| Crystal | Symmetry | Case | Theory | Remark | Result | experiment |
|---|---|---|---|---|---|---|
| HfSnS2Te2 | Imma | +1.2% biaxial strain in the (001) plane | r²SCAN | - | average volume per atom 28.4 A^3/atom | - |
| Nb$_4$Ta$_3$Mo$_2$ | P$\bar{3}$m1, #164 | under 4 GPa pressure | r²SCAN+SOC | - | average volume per atom 17.0 A^3/atom | - |
| MgGa$_2$GeN$_4$ | Pmm2, #25 | same cell size and shape as MgGa$_2$SnN$_4$ | HSE12 | - | theoretical E$_g$^dir 2.251 eV | - |
| palladium(II) fluoride | Pa$\bar{3}$, #205 | - | vdW-DF-cx | - | density of states within about 0.4 eV of the Fermi energy 0.730 states/eV per atom | - |
| KNaTlPO$_4$ | I$\bar{4}$, #82 | - | HSE06 | - | theoretical VBM–CBM gap 4.91 eV | - |
| C$_{14}$H$_8$S$_6$ | P2$_1$/c, #14 | - | r²SCAN+D3(BJ) | - | minimum optical phonon frequency ω$_{min}$ at the Γ point (imaginary modes negative) 15.45 cm^-1 | - |
| ordered Ag$_3$Ta$_{0.5}$Nb$_{0.5}$S$_4$ | P$\bar{4}$m2, #115 | - | MACE-MPA-0 (machine-learned potential) | without LO-TO splitting | ω$_{max}$(Γ) 382 cm^-1 | - |
| Zr$_2$VTe$_4$ | P$\bar{1}$, #2 | - | HSE06 | - | density of states within about 0.4 eV of the Fermi energy 0.323 states/eV per atom; highest spin magnetic moment among all atomic sites 2.444 Bohr magnetons | - |
| Zr$_3$NbAl$_2$C$_2$ | P$\bar{6}$m2, #187 | - | r²SCAN | - | density ρ 5.568 g cm⁻³; average nearest-neighbor distance ⟨d$_{NN}$⟩ 2.447 Å; unit-cell parameter a 3.264 Å; unit-cell parameter c 28.74 Å | - |
| Ni7PtSn8 | P-3m1 | -0.75% uniaxial strain along [1-100] | HISS | - | density of states within about 0.4 eV of the Fermi energy 0.323 states/eV per atom; total energy per atom referenced to zero strain 0.317 meV/atom; uniaxial stress (tension positive) -0.818 GPa | - |
| ZrMnRhGe | F$\bar{4}$3m, #216 | - | HSE06 | - | theoretical E$_g$^dir 1.562 eV; Voigt–Reuss–Hill shear modulus 105.5 GPa; VRH-averaged elastic modulus E 269.1 GPa; c$_{11}$ 336.9 GPa; c$_{12}$ 130.5 GPa; c$_{44}$ 107.1 GPa | - |
| BePbN2 | I-42d | - | HSE06 | - | c$_{33}$ 224.6 GPa; c$_{44}$ 118.2 GPa; Poisson's ratio (Hill) 0.256; longitudinal sound velocity v$_l$ (polycrystalline) 5.592 km s⁻¹; transverse acoustic velocity v$_T$ in polycrystalline form 3.203 km s⁻¹; Debye temperature from elastic constants 466.7 K | - |
| Cs$_2$ScAgCl$_6$ | Fm$\bar{3}$m, #225 | - | HSE06 | - | average volume per atom 29.4 A^3/atom | - |
| Co$_6$LiZnGa$_4$ | I4/mmm, #139 | -0.5% (100) biaxial strain | r²SCAN | - | theoretical VBM–CBM gap 0.00 eV | - |
| Mn$_5$Ga$_2$Al | I4/mmm, #139 | - | PBEsol | not the ground state | c$_{44}$ 132.9 GPa; Poisson's ratio (Hill) 0.311; longitudinal sound velocity v$_l$ (polycrystalline) 5.973 km s⁻¹; transverse acoustic velocity v$_T$ in polycrystalline form 3.127 km s⁻¹; Debye temperature from elastic constants 452.7 K | - |
| Na$_2$MnSiSe$_4$ | P$\bar{4}$, #81 | - | r²SCAN | - | formation enthalpy -0.98 eV atom⁻¹ | - |
| Zr2Ni4GaSb | P-3m1 | -2% uniaxial strain along [1-100] | MACE-MPA-0 (machine-learned potential) | - | total energy per atom referenced to zero strain 3.687 meV/atom; uniaxial stress (tension positive) -3.869 GPa | - |
| TiMnIrRu | P-43m | - | PBEsol | - | density of states within about 0.4 eV of the Fermi energy 0.680 states/eV per atom; spin polarization ratio near the Fermi energy 69.52 %; Voigt–Reuss–Hill shear modulus 102.8 GPa; VRH-averaged elastic modulus E 269.0 GPa; maximum zone-centre vibrational frequency of the computational cell 346.3 cm^-1; highest spin magnetic moment among all atomic sites 3.447 Bohr magnetons | - |
| LiScHfCoCu2Al3 | Pm | - | HSE06 | - | formation enthalpy -0.28 eV atom⁻¹ | - |
| ScS$_4$ | P4/mcc, #124 | - | r²SCAN | - | theoretical VBM–CBM gap 0.00 eV | - |
| BaCuSi$_2$ | Cmcm, #63 | - | vdW-DF-cx | - | formation enthalpy -0.37 eV atom⁻¹ | - |
| ordered Ba$_{0.5}$Ca$_{1.5}$Rh$_3$Cu | R3m, #160 | ε_[0001] = -3.6%, uniaxial | SOGGA11 | - | density of states within about 0.4 eV of the Fermi energy 0.929 states/eV per atom | - |
| C$_{18}$H$_{10}$Br$_2$N$_2$O$_4$ | P2$_1$/c, #14 | under 2 GPa pressure | r²SCAN+rVV10 | - | average volume per atom 9.9 A^3/atom | C18H10Br2N2O4 (P21/c) at ambient pressure: volume 11.87 Å³/atom (293 K, diffraction) |
| BaSrIn2Al2Te8 | P422 | - | PBEsol | - | formation enthalpy -0.78 eV atom⁻¹ | - |